{"formula": "ZnO", "case": "+2% biaxial strain in the (0001) plane, other dimensions held", "xc": "HSE06", "calculated minimum vertical band gap [eV]": 2.449, "experiment": "unstrained ZnO (P63mc): band gap 3.37 eV (powder, 10 K, photoluminescence)"}
{"formula": "trigonal InB2N2P", "sg": "P3m1", "xc": "r2SCAN0", "calculated minimum vertical band gap [eV]": 2.089}